Calculated properties

HISS run on CoCu8 [I4/mmm], on the lattice of CoNi8 finished: magnetic moment per atom = 0.21 Bohr magnetons per atom
PET-OMat-S (machine-learned potential) run on NaScO2 [I4_1/amd, No. 141] finished: atomic volume = 11.6 Å³ per atom; vs experiment: NaScO2 (R-3m): volume = 11.77 Å³/atom (diffraction)
LDA run on NaCa4B3N6 [Im-3m, No. 229] finished: formation energy from the elements = -1.53 eV/atom
SevenNet-0 (machine-learned potential) run on Y2AsTe [R3m, No. 160] finished: atomic volume = 27.4 Å³ per atom
SCAN+rVV10 run on Pb2ZnI6 [P-31m] finished: formation energy from the elements = -0.82 eV/atom
HISS run on CrNi [P4/mmm, No. 123] finished: DOS within ~0.2 eV of E_F = 0.469 states/eV per atom, mean magnitude of the group velocity on the Fermi surface = 5.879 10⁵ m/s
optPBE-vdW run on GaPbS [R-3m, No. 166] finished: calculated bandgap = 0.00 eV
r2SCAN run on SrSb2SnO6 [R3, No. 146], +4.5% uniaxial strain along [0001] (remark: doubtful; without LO-TO splitting) finished: maximum zone-center phonon frequency (no LO-TO splitting) = 701 1/cm
r2SCAN run on AgAlSe2 [P3m1, No. 156], +1.5% uniaxial strain along [1-100] finished: lowest optical phonon frequency at Γ (imaginary shown as negative) = 39.11 1/cm
r2SCAN run on Hf3TiIr4 [Imm2], -1.5% biaxial strain in the (100) plane finished: unit cell dimension a = 6.116 angstrom, lattice parameter b = 6.921 angstrom, c = 6.209 angstrom, mass per unit volume = 17.09 g/cm³, ⟨d_NN⟩ = 2.706 angstrom, shortest Hf nearest-neighbour distance = 2.727 angstrom
r2SCAN run on ilmenite-type LiNbO3, +1% biaxial strain in the (11-20) plane finished: strain energy per atom = 1.066 meV atom⁻¹, average in-plane stress (tensile positive) = 1.508 GPa
HLE17 run on CaC2N2SeS [P-1, No. 2] (remark: doubtful) finished: m_e* = 1.62 m_e
PBEsol run on AgMgRhH6 [F-43m, No. 216], on the lattice of NaMgRhH6 (remark: without LO-TO splitting) finished: maximum zone-center phonon frequency (no LO-TO splitting) = 1941 1/cm
r2SCAN0 run on wurtzite BP [P6_3mc, No. 186], +1.5% biaxial strain in the (10-10) plane, other dimensions held finished: calculated bandgap = 2.54 eV; vs experiment: unstrained BP (F-43m): band gap = 2.0 eV (298 K)
TASK run on Li2O [Fm-3m, No. 225], -1% uniaxial strain along [001] finished: calculated bandgap = 7.09 eV; vs experiment: unstrained Li2O (Fm-3m): band gap = 8.0 eV
HSE06 run on MoGeSi [F222, No. 22] finished: DOS within ~0.2 eV of E_F = 0.119 states/eV per atom
HSE06 run on CaZnOSe [P6_3mc, No. 186], on the lattice of CaZnOS finished: lowest optical phonon frequency at Γ (imaginary shown as negative) = 64.85 1/cm
HSE06 run on AgPtCuAl [Pmmm] finished: DOS within ~0.2 eV of E_F = 0.307 states/eV per atom, mean magnitude of the group velocity on the Fermi surface = 8.339 10⁵ m/s, VRH shear modulus G = 41.83 GPa, modulus of elasticity (Hill average) = 114.8 GPa, Poisson's ratio (Voigt–Reuss–Hill average) = 0.373, v_L (polycrystal) = 4.288 km/s
vdW-DF2 run on chalcopyrite-type ZnSiP2 finished: atomic volume = 20.5 Å³ per atom
SCAN+rVV10 run on FeB-type HfSi [Pnma, No. 62] finished: formation energy from the elements = -0.82 eV/atom; vs experiment: formation enthalpy = -34 kcal/mol (298 K, listed as formation energy)
PBEsol run on Sr3CaF8 [I4/mmm, No. 139] (remark: without LO-TO splitting) finished: maximum zone-center phonon frequency (no LO-TO splitting) = 360 1/cm
rSCAN run on RuCo2NiSi8 [P4/mmm, No. 123], +3% biaxial strain in the (001) plane finished: DOS within ~0.4 eV of E_F = 0.363 states/eV per atom
r2SCAN run on CaF2-type NiSi2, +1.2% biaxial strain in the (111) plane finished: atomic volume = 13.2 Å³ per atom; vs experiment: unstrained NiSi2 (Fm-3m): volume = 13.17 Å³/atom (diffraction)
PET-MAD-S 1.6 (machine-learned potential) run on Ge2SiN4 [R3m] finished: orientation-averaged phonon thermal conductivity at room temperature = 40.37 W/mK, κ_ph(300 K) perpendicular to the c axis = 37.58 W/mK, κ_L,c(300 K) = 45.94 W/mK, orientation-averaged phonon thermal conductivity at room temperature for isotopically pure material = 43.25 W/mK
LDA run on GaAl4N2P3 [I-4m2, No. 119], -0.8% biaxial strain in the (001) plane finished: strain energy per atom = 1.017 meV atom⁻¹, average in-plane stress (tensile positive) = -1.312 GPa
MACE-MPA-0 (machine-learned potential) run on Hf2W2CN2 [Imm2, No. 44] (remark: without LO-TO splitting) finished: maximum zone-center phonon frequency (no LO-TO splitting) = 568 1/cm
HSE06 run on Pt2Mo-type MoNi2 [Immm, No. 71] (remark: without LO-TO splitting) finished: maximum zone-center phonon frequency (no LO-TO splitting) = 264 1/cm
r2SCAN+D3(BJ)-ATM run on VCl2 [C2/m] finished: maximum spin magnetic moment on a single atom = 2.565 μ_B
PBEsol run on GaAlB2Sb4 [Pmm2, No. 25], +1% biaxial strain in the (001) plane finished: calculated bandgap = 0.00 eV
rVV10 run on NbS2 [Cm, No. 8] finished: atomic volume = 20.0 Å³ per atom
r2SCAN run on Sc2InYN4 [P2/m, No. 10] finished: m_e* = 0.33 m_e
r2SCAN run on Li3NbSe3Te [R3m] finished: formation energy from the elements = -1.08 eV/atom